crystal & symmetry & system & method & calculated band gap [eV] & measured \\
\hline
SnHgS & P3m1 & (11$\bar{2}$0) face, 9.9-Å-thick slab & hybrid DFT (HSE06) & 1.48 & - \\
Ni$_{2}$TaP$_{2}$ & - & (11$\bar{2}$0)-oriented slab, film thickness ~15 Å, plane indexed on the ordered lattice, Co replacing the outermost Ni atoms & hybrid DFT (HSE06) & 0.00 & - \\
Ga$_{2}$Mg & I4/mmm & (110) face, 10.7-Å-thick slab & r2SCAN+SOC & 0.00 & - \\
ordered GaP$_{0.8}$As$_{0.2}$ & I$\bar{4}$m2 & - & hybrid DFT (HSE06) & 2.20 & GaP0.8As0.2 (alloy, F-43m): band gap = 2.2 eV (300 K) \\